{"formula": "Cd4SSe2Te", "sg": "P-4m2, no. 115", "case": "under 2 GPa", "xc": "PET-OMAD-S (machine-learned potential)", "remark": "without LO-TO splitting", "top optical phonon [cm-1]": 268}
{"formula": "NbRu3Al2", "sg": "Cmmm", "xc": "PET-OMat-S (machine-learned potential)", "remark": "without LO-TO splitting", "top optical phonon [cm-1]": 329}
{"formula": "ScZn2SbS3O3", "sg": "P1, no. 1", "xc": "HSE12", "calculated band gap [eV]": 2.29}
{"formula": "YRhZn", "sg": "Cmcm", "xc": "LDA", "density of states within about 0.2 eV of the Fermi level [states/eV per atom]": 0.509}
{"formula": "Hf2ZrRh", "sg": "P4/mmm, no. 123", "case": "-1.6% strain applied along the [110] axis", "xc": "r2SCAN", "mean transverse strain [%]": 0.600}
{"formula": "BaMg2O3", "sg": "Immm, no. 71", "case": "-1.5% (010) biaxial strain", "xc": "MACE-MPA-0 (machine-learned potential)", "volume [Å³/atom]": 13.4}
{"formula": "TiCo4Au", "sg": "F-43m, no. 216", "xc": "PBEsol", "remark": "doubtful", "volume [Å³/atom]": 12.2}
{"formula": "MgCd3S3Se", "sg": "P3m1, no. 156", "case": "under 4 GPa", "xc": "HSE03", "lowest optical phonon at the zone centre (negative if imaginary) [cm⁻¹]": 29.78}
{"formula": "BaSe2O6", "sg": "R3", "xc": "SevenNet-0+D3(BJ) (machine-learned potential)", "shear modulus (Hill average) [GPa]": 3.16, "Young's modulus (Hill average) [GPa]": 8.48, "elastic constant C11 [GPa]": 17.23, "elastic constant C12 [GPa]": 9.23, "elastic constant C13 [GPa]": 1.27, "elastic constant C33 [GPa]": 22.70}
{"formula": "TaMo5Pt2", "sg": "P-4m2", "xc": "PET-OMat-S (machine-learned potential)", "bulk modulus [GPa]": 240}
{"formula": "Na2AlGaTe4", "sg": "I-42m", "xc": "HSE06", "calculated band gap [eV]": 1.42}
{"formula": "ZrAu4", "sg": "I4/m, no. 87", "xc": "HISS", "density of states within about 0.2 eV of the Fermi level [states/eV per atom]": 0.242}
{"formula": "Ag2CdSiSTe3", "sg": "Cm, no. 8", "xc": "PBEsol", "lowest optical phonon at the zone centre (negative if imaginary) [cm⁻¹]": 29.75}
{"formula": "orthorhombic ZnGeN2", "sg": "Pna2_1, no. 33", "case": "+1% strain applied along the [100] axis", "lab value": "ZnGeN2 (Pna21): refractive index = 2.46 (film, at 632.8 nm, along c, ellipsometry)", "xc": "r2SCAN", "lowest optical phonon at the zone centre (negative if imaginary) [cm⁻¹]": 130.7, "mean electronic relative permittivity": 5.536, "long-wavelength refractive index (mean over directions)": 2.353}
{"formula": "Ga2AlNSb2", "sg": "Imm2", "xc": "PBEsol", "remark": "without LO-TO splitting", "top optical phonon [cm-1]": 530}
{"formula": "NaSr2LaSe4", "sg": "P2/m", "case": "-1.5% biaxial strain in the (001) plane, other dimensions held", "xc": "r2SCAN", "static permittivity": 12.2}
{"formula": "Hg2ZnSeTe2", "sg": "I-4m2, no. 119", "xc": "PET-MAD-S 1.6 (machine-learned potential)", "remark": "without LO-TO splitting", "top optical phonon [cm-1]": 183}
{"formula": "CaReBr5Cl", "sg": "P1, no. 1", "case": "cell parameters taken from CaMnBr5Cl", "xc": "r²SCAN+rVV10", "net moment [μB/atom]": 0.38}
{"formula": "Rb2SeBr4I2", "sg": "C2/m, no. 12", "xc": "SCAN", "remark": "doubtful", "hole mass (harmonic mean over directions) [m_e]": 1.129}
{"formula": "Zr3TiC", "sg": "Pm-3m, no. 221", "xc": "WC", "volume [Å³/atom]": 18.6}
{"formula": "CaZn2PBr3", "sg": "Pm", "xc": "r2SCAN", "density [g/cm³]": 3.763, "mean distance to the nearest neighbour [Å]": 2.480, "lattice constant a [Å]": 6.395, "lattice constant b [Å]": 4.173, "lattice constant c [Å]": 7.301, "β of the conventional cell [°]": 90.07}
{"formula": "Au2In2Te3Se", "sg": "P1, no. 1", "xc": "r²SCAN-L", "energy of mixing from AuInTe2 and AuInSe2 in the P1 structure [meV/atom]": 13.26}
{"formula": "ScAgGa2", "sg": "P4/mmm, no. 123", "xc": "HSE06", "elastic constant C13 [GPa]": 61.46, "elastic constant C33 [GPa]": 135.8, "elastic constant C44 [GPa]": 54.61, "Poisson's ratio (Hill average)": 0.269, "longitudinal speed of sound in a polycrystal [km/s]": 4.642, "transverse speed of sound in a polycrystal [km/s]": 2.608}
{"formula": "tetragonal HfO2", "case": "under 2.5 GPa", "lab value": "HfO2 (P21/c) at ambient pressure: shear modulus = 109.2 GPa (powder, sonic resonance at room temperature); HfO2 (monoclinic, P21/c) at ambient pressure: Young's modulus = 240 GPa (298 K)", "xc": "PBEsol", "shear modulus (Hill average) [GPa]": 86.79, "Young's modulus (Hill average) [GPa]": 230.2, "elastic constant C11 [GPa]": 418.5, "elastic constant C12 [GPa]": 255.0, "elastic constant C13 [GPa]": 79.80}
{"formula": "ZnCd2Te3", "sg": "Cmc21", "xc": "bond-order (force field)", "shear modulus (Hill average) [GPa]": 19.33, "Young's modulus (Hill average) [GPa]": 50.30, "highest zone-centre vibration of the computed cell [cm⁻¹]": 232.7, "energy of mixing from ZnTe and CdTe in the P63mc structure [meV/atom]": 4.999, "Poisson's ratio (Hill average)": 0.301, "longitudinal speed of sound in a polycrystal [km/s]": 3.396}
{"formula": "LaYO2", "sg": "R-3m, no. 166", "case": "under 1.5 GPa", "xc": "PBEsol", "volume [Å³/atom]": 20.1}
{"formula": "SrCaNCl", "sg": "P-3m1, no. 164", "xc": "r²SCAN+rVV10+SOC", "mean electron mass [m_e]": 0.74}
{"formula": "A15 Ta3Au", "sg": "Pm-3n, no. 223", "case": "-0.5% strain applied along the [001] axis", "xc": "r2SCAN", "density of states within about 0.2 eV of the Fermi level [states/eV per atom]": 1.386, "energy relative to the unstrained cell [meV/atom]": 0.496, "uniaxial stress, positive in tension [GPa]": -1.805}
{"formula": "Ga2B3As3Sb2", "sg": "Imm2, no. 44", "xc": "r2SCAN", "lowest optical phonon at the zone centre (negative if imaginary) [cm⁻¹]": 56.52}
{"formula": "AgNi2VS4", "sg": "P-42m, no. 111", "case": "+2.4% strain along [110], no Poisson relaxation", "xc": "PBEsol", "lowest optical phonon at the zone centre (negative if imaginary) [cm⁻¹]": 63.32}
{"formula": "infinite-layer CaCuO2", "lab value": "CaCuO2 (infinite-layer, P4/mmm): highest zone-centre phonon = 573 cm⁻¹ (film, 300 K, infrared reflectivity)", "xc": "r2SCAN", "remark": "without LO-TO splitting", "top optical phonon [cm-1]": 601}
{"formula": "KGaGeSeS3", "sg": "P1, no. 1", "xc": "HISS", "calculated band gap [eV]": 4.30}